Simulation summary

Compound & Space group & System & Method & Atomic volume [Å3/atom] & experiment \\
\hline
monoclinic YCu$_{8}$Ga$_{7}$O$_{16}$ & C2/m & spin-unpolarized & r2SCANh & 11 & - \\
triclinic Ag$_{8}$Mg$_{3}$Ga$_{4}$WF$_{28}$ & P1 & - & HSEsol & 13 & - \\
orthorhombic Ca$_{2}$Hg & Pnma & - & r2SCAN+rVV10 & 31 & - \\
cubic Sc$_{2}$Rh$_{6}$B & Fm$\bar{3}$m & - & r2SCAN+rVV10 & 14 & - \\
tetragonal ordered Ga$_{0.25}$Al$_{0.75}$Sb & I$\bar{4}$2m & - & r2SCAN+rVV10 & 29 & - \\
orthorhombic NbCoAs & Pnma & - & GGA-PBEsol & 14 & - \\
triclinic Hf$_{48}$C$_{12}$O$_{12}$S & P1 & spin-unpolarized & r²SCAN & 16 & - \\
cubic AgGe$_{32}$Si$_{31}$ & P$\bar{4}$3m & - & r²SCAN & 21 & - \\
triclinic TiNbSbO$_{6}$ & P$\bar{1}$ & - & r2SCANh & 12 & - \\
Cs3BS3 & P21/c & - & HSE & 35 & volume 33.02 Å³/atom (diffraction) \\
hexagonal TiW$_{17}$Se$_{36}$ & P$\bar{6}$m2 & - & HSE06+D3 & 19 & - \\
Co8Al16B & F-43m & no spin & r²SCAN & 13 & - \\
monoclinic Hg$_{2}$Cd$_{3}$SeS$_{4}$ & Cm & - & r2SCAN+rVV10 & 26 & - \\
monoclinic phosphorus trioxide & P2$_{1}$/m & - & HSE06+D3 & 15 & volume 16.60 Å³/atom (diffraction) \\
rhombohedral cesium hexafluoroantimonate & R$\bar{3}$ & - & r²SCAN & 18 & volume 18.62 Å³/atom (diffraction) \\
orthorhombic Li$_{2}$Sn & Cmcm & - & r²SCAN & 19 & - \\
Cu2ZnSnTe3Se & P1 & - & r²SCAN & 27 & - \\
CsHf2(PO4)3 & R-3c & - & r²SCAN & 15 & - \\
Y4TeS3 & P63/mmc & - & r²SCAN & 23 & - \\
monoclinic nickel tungstate & P2$_{1}$/c & - & r2SCAN+U+rVV10 & 11 & NiWO4 (P2/c): volume 10.65 Å³/atom (diffraction) \\
tetragonal Cd$_{2}$SnS$_{4}$ & I$\bar{4}$2m & - & r²SCAN & 27 & - \\
monoclinic TlAsO$_{2}$ & Cc & - & rev-vdW-DF2 & 19 & - \\
orthorhombic Zr$_{5}$Ge$_{2}$Te$_{2}$ & Cmce & - & r2SCAN+rVV10 & 21 & - \\
orthorhombic MgFeGaO$_{4}$ & Imma & - & r2SCAN+U & 11 & - \\